Simulation summary

Crystal  Space group  Case  Theory  Remark  Result  lab value
3C-SiC  F4̄3m  point defect Bi_Si, on 1 of 27 sublattice sites  GGA-PBE  -  computed max. energy gap near EF 1.369 eV; computed energy of the lowest unoccupied state relative to the highest occupied state 0.000 eV  undoped SiC (3C, F-43m): band gap = 2.2 eV (298 K)
HfZrO₄(001) surface  P2₁  film thickness 10.4 Å  WC  -  CBM depth below vacuum 0.86 eV  -
Cd₃SSe₂(110) surface  Cmc2₁  film thickness 12.7 Å  MACE-MPA-0+D3(BJ) (machine-learned potential)  -  surface energy 0.43 J m-2  -
WGeSi  P4/nmm  -  GGA-PBEsol  -  formation energy per atom -0.23 eV/atom  -
YRu₂Si₂(100) surface  I4/mmm  film thickness 4.1 Å  r²SCAN  -  density of states within about 0.2 eV of the Fermi energy 0.921 states/eV per atom  -
Cd₃PbS₂Se₂  I4/mmm  -  r²SCAN  -  crystal density 6.837 g/cm3; average distance from each atom to its closest neighbor 2.787 Å; a-axis lattice constant 5.727 Å; lattice constant c 11.35 Å; mean interatomic distance between lead and its 6 nearest neighbouring atoms 2.903 Å; mean interatomic distance between cadmium and its 6 nearest neighbouring atoms 2.841 Å  -
BaSrO₂(110) surface  P4/mmm  film thickness 10.9 Å  optB88-vdW  -  CBM depth below vacuum 1.47 eV  -
β-Sn₃N₄(0001) surface  P6₃/m  film thickness 8.7 Å  HSE06  -  CBM depth below vacuum 5.54 eV  -
cubic CsPbBr₃  -  -  PET-OMAD-S (machine-learned potential)  -  volume 40.5 Å^3/atom  volume = 40.45 Å³/atom (diffraction)
Be3ZnS2Se2  R3m  (11-20) surface, 3.6 Å film  WC  -  CBM depth below vacuum 2.84 eV  -
LaSbO₄  Pbcn  -  MACE-MPA-0+D3(BJ) (machine-learned potential)  -  volume 15.1 Å^3/atom  -
Au(111) surface  -  film thickness 7.1 Å  revPBE  -  work function φ 5.01 eV  work function = 5.26 eV (fcc, single crystal, (111) face)
nickeline (NiAs)  P6₃/mmc  -  GGA-PBEsol  -  density of states within about 0.4 eV of the Fermi energy 0.569 states/eV per atom  -
Au₅CuSn₆(101̄0) surface  P3̄m1  film thickness 3.7 Å  vdW-DF-C09  -  work function φ 4.33 eV  -
MoSiC₂  P3m1  -  LDA  -  a-axis lattice constant 3.080 Å; lattice constant c 10.93 Å  -
TaC  I4/mmm  -  PET-OMat-S (machine-learned potential)  -  volume 11.2 Å^3/atom  TaC (Fm-3m): volume = 11.04 Å³/atom (diffraction)
L12 Fe₃Ga(111) surface  Pm3̄m  film thickness 6.3 Å  GGA-PBE  -  surface energy 1.85 J m-2  -
Ta₂O₅(010) surface  Cmmm  film thickness 6.5 Å  GGA-PBEsol  -  valence band maximum below the vacuum level 5.64 eV  -
L11 NiCu  R-3m  (11-20) surface, 6.2 Å film  RPBE  doubtful  spin polarization around the Fermi energy -53.16 %; maximum local spin moment 0.547 μ_B  -
Cd₂Be₂S₃Te  P3m1  neutral point defect V_S (next to 1 Be), 32-atom cell, chemical potentials of the pure elements  PET-MAD-S 1.6 (machine-learned potential)  -  energy of formation 1.94 eV  -
In₃GaTe₂Se₂  P3m1  neutral point defect Se_Te (next to 3 In), 32-atom cell, chemical potentials of the pure elements  PBE+D3(BJ)  -  energy of formation -0.52 eV  -
SiGe  P2₁/m  point defect Bi_Ge (next to 3 Ge and 1 Si), +2% biaxial strain in the (001) plane (cubic {110}), 1 in 16 substituted  r²SCAN  doubtful: it includes the strain energy of another functional's geometry  substitutional energy 1.50 eV  -
NbAs  I4₁md  -  PET-OMat-S (machine-learned potential)  -  volume 17.9 Å^3/atom  volume = 17.39 Å³/atom (diffraction)
NbRu2Al  Fm-3m  (110) surface, 6.5 Å film  MACE-MPA-0 (machine-learned potential)  -  surface energy 2.34 J m-2  -
Sn₂SSe₂Te  P3m1  neutral point defect Te_Se (site 2 of 2), 24-atom cell, chemical potentials of the pure elements  PBE+D3(BJ)  -  energy of formation 0.47 eV  -
W2SSe3  P3m1  neutral W vacancy (next to 3 S and 3 Se), 24-atom cell  GGA-PBE  doubtful  net magnetic moment of the simulation cell (spin only) 0.367 μ_B; maximum local spin moment 0.054 μ_B  -
CuCrF₄(100) surface  Cmmm  film thickness 13.5 Å  GGA-PBE  -  work function φ 5.57 eV  -
CoPd₂Ni₂  I4mm  -  GGA-PBE  -  net magnetic moment μ 0.75 μ_B/atom  -
monoclinic NbTe₂  C2/m  -  GGA-PBEsol  -  a-axis lattice constant 14.45 Å; cell length b 3.594 Å; lattice constant c 9.239 Å; crystal density 7.686 g/cm3; average distance from each atom to its closest neighbor 2.727 Å; conventional-cell β 109.9 degrees  a = 19.321, b = 3.634, c = 9.308 Å (295 K, powder XRD, on the paper's own axes), density = 7.6 g/cm³
ScIn2AlN4  Cm  (010) surface, 8.5 Å film  HSE06  -  valence band maximum below the vacuum level 5.46 eV  -
GaAl₄P₃As₂(112̄0) surface  R3m  film thickness 7.9 Å  PET-OMAD-S (machine-learned potential)  -  surface energy 0.87 J m-2  -
Pb₄SnSe₄Te  R3m  -  SevenNet-0 (machine-learned potential)  -  C44 31.30 GPa; Voigt-Reuss-Hill Poisson ratio ν_VRH 0.302  -